Computed values

In the lab, LiMgN (Pnma) shows a = 7.159, b = 3.507, c = 5.014 Å (powder, on the paper's own axes). In the lab, LiMgN (antifluorite type) shows a density of 2.41 g/cm³. LiMgN (space group Pnma) was studied in DFT (PBEsol), where its cell parameter a equals 7.151 Å, its b-axis lattice constant equals 3.480 Å, its c equals 4.989 Å, its calculated density equals 2.421 g/cc, its avg. NN distance r_NN equals 2.102 Å and its minimum interatomic distance equals 2.094 Å. Within DFT-LDA, TaMo (space group Pm-3m, #221) is found to have a density of electronic states g(E) within roughly 0.4 eV on either side of the Fermi level of 0.661 states/eV per atom. Within DFT-LDA, a (010)-oriented slab of indium antimonide (t ≈ 9 Å, outermost Sb atoms replaced with Bi) is found to have an avg. NN distance r_NN of 3.020 Å, a thickness t measured between outermost atomic centres of 6.122 Å and a first-neighbor distance from a substitutional site to the film's host atoms of 3.032 Å. A substitutional antimony impurity at the silicon site (Sb_{Si}) (site 2 of 2) in titanium orthosilicate (space group P2, #3) (site fraction 1/6) was studied in DFT (PBEsol), where its mean dopant–neighbour distance over the 4 closest atoms equals 1.985 Å and its ΔV/V (per-atom volumes) equals -7.825 %.